DFT results

Cs2O (cesium oxide) (space group Pnnm) was studied in DFT (r2SCAN) (remark: doubtful), where its a-axis length equals 6.406 Å and its unit-cell parameter c equals 4.284 Å.

Within MACE-MPA-0 (machine-learned potential), TiNbO4 (titanium niobium oxide) (space group Cmmm) is found to have an energy relative to the P-421m phase of -2.62 meV atom⁻¹.

MgCd2ZnO4 (space group P3m1) (+1.2% biaxial strain in the (10-10) plane) was studied in DFT-PBEsol, where its cell volume per atom equals 14 A^3/atom.

AlGaS3 (aluminum gallium sulfide) (space group R32) was studied in DFT (LDA), where its average electron effective mass equals 0.43 mₑ.

Within DFT (LDA), HfPtTe4 (hafnium platinum telluride) (space group P2/m) (remark: doubtful: it includes the strain energy of another functional's geometry) is found to have a ΔEf of -0.5 eV atom⁻¹.

KScPb2O6 (potassium scandium lead oxide) (space group Amm2) (P = 10 GPa) was studied in DFT-PBE, where its cell volume per atom equals 14 A^3/atom.

Within DFT-PBEsol, modified-fluorite RuO2 is found to have a density of 7.909 g/cc, a ⟨dNN⟩ of 1.972 Å, an a-axis length of 4.817 Å and a minimum distance from Ru to any other atom of 1.972 Å. Measurements on it find a = 4.859 Å (time-of-flight neutron powder diffraction). Measurements on RuO2 (rutile, P42/mnm) find a density of 6.97 g/cm³.

Within r²SCAN+D3(BJ), GaAlB2N4 (space group Cm) (-3% biaxial strain in the (100) plane) is found to have a cell volume per atom of 8 A^3/atom.

Cd2ZnTe3 (cadmium zinc telluride) (space group P3m1) was studied in GW (G0W0@PBE), where its theoretical Eg equals 1.1 eV.

Eu2SeTe (space group P4/mmm) was studied in DFT-PBEsol, where its cell volume per atom equals 30 A^3/atom.

KTiOSe (space group Pmm2) (-0.75% biaxial strain in the (100) plane) was studied in DFT-PBEsol, where its cell volume per atom equals 23 A^3/atom.

Within vdW-DF2, HfTi3Si4 (hafnium titanium silicide) (space group Pmmm) (+4.5% biaxial strain parallel to (001), zero out-of-plane strain) is found to have a theoretical Eg of 0.0 eV.

Within DFT-PBEsol, ScNbSi2 (scandium niobium silicide) (space group Pmn21) ((010) biaxial strain, ε = +1.2%) is found to have a maximum first-shell bond length around silicon of 2.925 Å and a lattice strain perpendicular to the (010) planes of -0.972 %.

Within DFT-PBEsol, Sc2TlP3 (scandium thallium phosphide) (space group P-6m2) (P = 5 GPa) (remark: doubtful) is found to have an electronic density of states near the Fermi level (within about 0.2 eV) of 0.267 states/eV per atom.

intermetallic CoFe2Ni (space group P4mm) was studied in MEAM (force field), where its lowest optical phonon frequency at Γ (imaginary shown as negative) equals 136.6 cm-1.

Within rSCAN, a freestanding sheet of ScFeCl6 (scandium iron chloride) (-1% in-plane biaxial strain) is found to have a net spin moment of 0.6 μB per atom.

Ga2AlAs3 (gallium aluminum arsenide) (space group I-4m2) ((001) biaxial strain, ε = +1%) was studied in PET-MAD-S 1.6 (machine-learned potential), where its cell volume per atom equals 23 A^3/atom.

Within PBE+D3(BJ), Hf4S2Se3Te3 (space group P3m1) is found to have a theoretical Eg of 0.0 eV.

MgZnO2 (magnesium zinc oxide) (space group P4/mmm) ((001) biaxial strain, ε = +3%) was studied in vdW-DF-cx, where its lowest optical phonon frequency at Γ (imaginary shown as negative) equals 141.8 cm-1.

Within SevenNet-0 (machine-learned potential), CoPdSi2 (cobalt palladium silicide) (space group P21) is found to have a shear modulus (VRH average) of 40.86 GPa and a Young's modulus (Voigt–Reuss–Hill average) of 114.0 GPa.

VO2(B) (space group C2/m) ((100) biaxial strain, ε = -1%) was studied in DFT-PBE, where its electronic density of states near the Fermi level (within about 0.4 eV) equals 0.411 states/eV per atom, its spin polarization P close to the Fermi level equals 91.54 %, its highest spin moment of any atom equals 0.879 μ_B, its ΔE vs. the undeformed cell equals 2.040 meV atom⁻¹ and its average in-plane stress (σxx + σyy)/2 (tensile > 0) equals -2.877 GPa.

Within PBE+D3(BJ), Mo4S4Se3Te (space group P3m1) ((0001) biaxial strain, ε = +0.75%) is found to have a lattice strain perpendicular to the (0001) planes of -0.283 %.

Pd2CoPtGe4 (palladium cobalt platinum germanide) (space group Pm) was studied in MACE-MPA-0 (machine-learned potential), where its ΔEf equals -0.4 eV atom⁻¹.

YScTa2O8 (yttrium scandium tantalum oxide) (space group C2) was studied in DFT-PBE, where its ΔEf equals -3.2 eV atom⁻¹.